DFT results

formula, space group, case, experimental value, functional, remark, result
Na3Sr3Zn intermetallic, #44, -, -, r2SCAN, -, density ρ 2.31 g/cm3; E_hull (compound itself excluded from the hull) 99 meV atom⁻¹; DOS at the Fermi level 0.76 per eV per atom
scheelite-type lithium gadolinium double molybdate, #82, -, -, "r²SCAN+U with the gap of HSE06, with independent particles", -, extinction coefficient k of the film at 248 nm 0.17; film RI at 248 nm 3.02
Cu3AsS4, Pmn21, -, "smallest direct gap = 1.44 eV (optical and photocurrent spectra), band gap = 1.24 eV", HSE06, -, calculated direct gap Eg^dir 0.96 eV; calculated Eg (with SOC) 0.96 eV
cesium copper oxide CsCuO, #63, (1 1 0) facet, -, r2SCAN, -, ionisation energy 1.6 eV
hafnium(IV) silicate, #141, -, -, HSE06, -, calculated direct gap Eg^dir 7.68 eV
SiSeS, #14, -, -, "self-consistent phonons (a learned potential corrected by r²SCAN+rVV10, on DFT's structure as the potential relaxed it when warm)", -, "vibrational free energy at room temperature from SCPH with an r2SCAN-corrected potential 3.2 meV atom⁻¹; equilibrium volume at room temperature (SCPH, r2SCAN-corrected MLIP) 25.44 Å^3/atom; degree of anharmonicity at room temperature (SCPH, machine-learned potential corrected to r2SCAN+rVV10) 0.194"
zirconium niobium telluride ZrNbTe4, #12, -, -, rev-vdW-DF2, -, net magnetization 0.0 μ_B/atom
Ca3BN3, #123, -, -, r²SCAN+rVV10, -, electron DOS mass 0.41 m₀; hole DOS mass 2.81 m₀; smallest vertical gap to the next band up among states near the conduction band edge 0.82 eV; electron effective mass in the lightest direction 0.30 m₀; electron effective mass in the heaviest direction 0.51 m₀; energy separation between the CBM and the opposite-spin conduction band edge 0.00 eV
AlVSe2O8, P21/c, temperature: 300, -, r²SCAN+U+rVV10, -, phonon thermal conductivity in the c direction at room temperature from the BTE with r2SCAN+U force constants 3.27 W/m-K
chromium(II) orthophosphate, #14, -, -, r²SCAN+U, -, G-modulus 46 GPa; E 120 GPa
SrPd2Zn3 intermetallic, #191, -, -, r2SCAN, -, electrical resistivity at 300 K 12 μΩ cm
monoclinic cobalt diarsenide, -, -, -, r²SCAN+rVV10, -, "max. principal κL (300 K, BTE, r2SCAN) 33.26 W/m-K"
rubidium calcium fluorocarbonate, #189, -, -, HSE06, -, calculated direct gap Eg^dir 6.20 eV
calcium iron silicide CaFe2Si2, #139, -, -, r2SCAN, -, "total solar absorptance of a smooth, flat surface 48 %; luminous transmittance in daylight (10 nm film) 27 %; plasmonic figure of merit −ε′/ε″ at 633 nm 0.00; 633 nm reflectivity 50 %"
TiSi2O6, #15, -, -, r2SCAN, -, "BTE-calculated LTC along the a axis at room temperature using r2SCAN 8.96 W/m-K; phonon thermal conductivity along b at room temperature from r²SCAN Boltzmann transport calculations 8.50 W/m-K; c-axis κ_lat at room temperature from first-principles Boltzmann transport (r²SCAN) 13.63 W/m-K; phonon mean-free-path at a normalised accumulated thermal conductivity of 0.5 at room temperature (Peierls–Boltzmann equation, r²SCAN) 30.3 nm; mean κ_lat at room temperature with no phonon–isotope scattering (r2SCAN phonon BTE) 10.40 W/m-K; four-phonon (4ph) share of scattering among the phonons responsible for heat transport at room temperature from the Peierls–Boltzmann equation in r2SCAN 12.1 %"
orthorhombic MgGeN2, Pna21, -, -, r2SCAN, -, calculated Kane energy parameter of the lowest vertical band-to-band transition 3.87 eV
A-site-ordered perovskite BaLaCo2O6, P4/mmm, -, -, "phonons alone in PBEsol, with the spins held in order, at 300 K", -, electron MFP for e-ph scattering ℓe-ph(300 K) 5.7 nm; ρph(300 K) 39.09 μΩ cm
Cd3MnTe4, I-42m, "temperature: 300, mass of: Mn, mass: 112.4", -, "Boltzmann equation in r²SCAN, with Mn's mass set to 112.4", without scattering by spins, "b-axis lattice thermal conductivity at room temperature (BTE, r2SCAN) with the atomic mass of one element changed 5.37 W/m-K; κph ∥ c (300 K, phonon BTE, DFT-r2SCAN, modified mass for one element) 5.15 W/m-K"
dinickel silicide, #62, -, volume = 10.92 Å³/atom (diffraction), r2SCAN, -, volume per atom 11 Å^3/atom
bismuth iridium oxide Bi6IrO12, #148, "temperature: 300, mass of: Ir, mass: 58.9", -, "Boltzmann equation in r²SCAN, with Ir's mass set to 58.9", -, "average frequency-normalised phonon broadening at room temperature from Boltzmann transport in r2SCAN with a modified mass for one element 4.23 %; wave-like tunneling fraction of the lattice thermal conductivity at room temperature from the Boltzmann transport equation in r2SCAN with the mass of one element altered 22.01 %; r2SCAN BTE 4ph share of heat-carrying phonon scattering at room temperature with mass substitution on one element 12.7 %; mean free path Λ50 at which the normalized cumulative κ_lat reaches 0.5 (r²SCAN BTE, one element's mass modified, T = 300 K) 18.7 nm"
scandium copper silicide Sc2CuSi2, #12, -, -, r2SCAN, the magnetic order is undecided, largest atomic magnetic moment 0.15 Bohr magnetons; magnetization 0.06 T; magnitude of the spin polarisation of the Fermi-level density of states 36 %
LiCd2InTe4, I-42m, -, -, r²SCAN+rVV10, -, "BTE-calculated LTC along the a axis at room temperature using r2SCAN 3.45 W/m-K; phonon thermal conductivity along b at room temperature from r²SCAN Boltzmann transport calculations 3.45 W/m-K; c-axis κ_lat at room temperature from first-principles Boltzmann transport (r²SCAN) 3.66 W/m-K; phonon mean-free-path at a normalised accumulated thermal conductivity of 0.5 at room temperature (Peierls–Boltzmann equation, r²SCAN) 126.5 nm; mean κ_lat at room temperature with no phonon–isotope scattering (r2SCAN phonon BTE) 3.56 W/m-K; four-phonon (4ph) share of scattering among the phonons responsible for heat transport at room temperature from the Peierls–Boltzmann equation in r2SCAN 27.0 %"
Zr4C3N, #166, -, -, r2SCAN, -, calculated energy band gap 0.0 eV
Ni3Mo2O8(TeO3), #12, -, -, derived from displacements and Berry phases for the dielectric response (r²SCAN+U), -, mean polar phonon frequency 247 cm^-1
RbYTe2, P63/mmc, -, -, "strained cells' levels (r²SCAN, without spin-orbit coupling)", -, deformation potential Ξ of the conduction band 2.9 eV
scandium cobalt silicide Sc2Co3Si5, #15, -, -, r2SCAN, -, width of the energy window where the principal components of Re ε differ in sign 0.00 eV; CIELAB chroma 2; L* 74.3; color coordinate a* 0.00; colour coordinate b* 2; smallest principal value of ħω_p 1.63 eV
strontium copper silicide Sr2CuSi3, #69, -, -, r2SCAN, -, G-modulus 54 GPa; E 128 GPa
Co3InN, Pm-3m, -, -, "Meep, on r²SCAN", -, photomask dense-line image contrast 93.3 %; mask-induced best-focus difference between two pitches 10.6 nm
CrB-type LaGa, #63, -, -, r2SCAN, -, volume per atom 28 Å^3/atom
corundum-type divanadium trioxide(11-20) slab, #167, -, -, r2SCAN, -, surface energy σ 1.5 J/m2
iron hafnium chloride FeHfCl6, #163, -, -, r²SCAN+U+rVV10, the magnetic order is undecided, largest atomic magnetic moment 3.61 Bohr magnetons; magnetization 0.00 T; FM stabilisation energy against the most favourable competing order 0.0 meV per magnetic atom
ZnSc2Se4 spinel, -, "temperature: 600, carriers: electrons, doping: 19", -, strained cells' stresses (r²SCAN+rVV10), -, longitudinal modulus used as AMSET input 110 GPa